[r²SCAN] monoclinic NaLiGd₂O₄ (space group P2₁, monoclinic): bulk modulus = 103 GPa
[r²SCAN0] rhombohedral HgHfF₆ (space group R-3, rhombohedral): computed band gap = 7.02 eV
[r²SCAN] tetragonal UCo₂B₂ (space group I4/mmm, tetragonal): net moment = 0.00 μB/atom
[HSEsol] tetragonal KLiCdS₂ (space group I-4m2, tetragonal): volume = 22.6 Å³/atom
[r²SCAN] orthorhombic NaAuGe (space group Imm2, orthorhombic): energy of formation = -0.33 eV/atom
[r²SCAN+U fit to orders] monoclinic NiFeO(AsO₄) (space group C2/c, monoclinic), transition: Néel: mean-field Néel temperature by the fit to orders = 324 K, Curie-Weiss temperature by the fit to orders = -315 K, magnon bandwidth by the fit to orders = 44 meV, magnon speed by the fit to orders = 15.6 km/s
[PBE] rhombohedral RbBiF₆ (rubidium hexafluorobismuthate) (space group R-3, rhombohedral): volume = 19.2 Å³/atom; vs measured: volume = 16.93 Å³/atom (diffraction)
[PBE0] MnAl2O4 spinel (space group Fd-3m): band gap by PBE0 = 5.33 eV
[r²SCAN] Zr5Os3C (space group P4/mmm): density = 11.10 g/cm³, energy above competing phases = 42 meV/atom, cohesive energy = 7.34 eV/atom, states at Fermi level = 0.48 per eV per atom
[PBE] TmCo2Ir2B4 (space group P42) (remark: 4f moments left out): net moment = 0.00 μB/atom
[DD-r²SCANH with spin-orbit coupling] Rb2HfO3 (space group C2/m): computed band gap = 6.36 eV
[PBEsol, at the ground state's structure] rhombohedral NaLuO₂ (space group R-3m, rhombohedral): estimated depth of Ce³⁺'s 5d level below the conduction band = 0.10 eV